First-principles data

Within r2SCAN, TiTaGe2 [R-3m] is found to have a compression modulus of 137 GPa.

zinc-blende AlAs [F-43m] (+1.5% uniaxial strain along [110]) was studied in PBEsol, where its compression modulus equals 70 GPa. In experiments on unstrained AlAs (F-43m), the bulk modulus is 75.3 GPa.

Within PET-OMAD-S (machine-learned potential), Zn$_4$Te$_3$Se [P$\bar{4}$3m] is found to have a compression modulus of 52 GPa.

Within PET-OMat-S (machine-learned potential), InScN2 [R3m] is found to have a compression modulus of 127 GPa.

sphalerite-type CdTe was studied in PBEsol, where its compression modulus equals 42 GPa. In the lab, CdTe (F-43m) shows a bulk modulus of 42.1 GPa.

NaInO2 [R-3m] was studied in PBEsol, where its compression modulus equals 100 GPa.

Within PBEsol, Ca$_2$PCl [R$\bar{3}$m] is found to have a compression modulus of 39 GPa.

Within PET-OMAD-S (machine-learned potential), Co$_3$YB$_2$ [P6/mmm] is found to have a compression modulus of 208 GPa.

GaScN$_2$ [R3m] was studied in PBEsol, where its compression modulus equals 159 GPa.

AlCuPt [Imm2] was studied in PBEsol, where its compression modulus equals 188 GPa.

cubic BAs was studied in PBEsol, where its compression modulus equals 140 GPa. In the lab, it shows a bulk modulus of 148 GPa (zinc blende).

BiPdMg [F$\bar{4}$3m] was studied in PET-OMAD-S (machine-learned potential), where its compression modulus equals 75 GPa.

Within PET-OMAD-S (machine-learned potential), Al$_2$TaB$_6$ [R$\bar{3}$m] is found to have a compression modulus of 215 GPa.

Within PBE, CsCl-type GaRu is found to have a compression modulus of 204 GPa.

Within PBEsol, K$_8$SeS$_3$ [Pm$\bar{3}$m] is found to have a compression modulus of 20 GPa.

Within GFN1-xTB (tight binding), Cu3AgI4 [P-43m] is found to have a compression modulus of 50 GPa.

NbSiC$_2$ [P3m1] was studied in PBEsol, where its compression modulus equals 200 GPa.

Sc2Fe [I4/mcm] was studied in PET-OMAD-S (machine-learned potential), where its compression modulus equals 88 GPa.

TaNbN2 [P-6m2] was studied in r2SCAN, where its compression modulus equals 345 GPa.

AlCuAg [F$\bar{4}$3m] was studied in SevenNet-0 (machine-learned potential), where its compression modulus equals 95 GPa.

W [Im$\bar{3}$m] was studied in PBEsol, where its compression modulus equals 327 GPa. In experiments on W (Im-3m), the bulk modulus is 311 GPa (bcc).

Within PBEsol, matlockite (PbFCl) is found to have a compression modulus of 58 GPa.

wurtzite SiC (+1% (10$\bar{1}$0) biaxial strain) was studied in PBEsol, where its compression modulus equals 208 GPa. Experimentally, unstrained SiC (cubic, F-43m) has a bulk modulus of 225 GPa.

NiIrRu$_2$ [P$\bar{6}$m2] was studied in PBEsol, where its compression modulus equals 322 GPa.